| compound | space group | case | functional | result | measured |
|---|---|---|---|---|---|
| YLuV2O8 | I-4m2, #119 | - | MS0 | formation energy -3.19 eV per atom | - |
| gamma-Sr2GeSe4 | - | (001) biaxial strain, ε = -1.5% | r²SCANh | theoretical smallest direct gap 2.661 eV | unstrained Sr2GeSe4 (Ama2): band gap = 2.0 eV (optical) |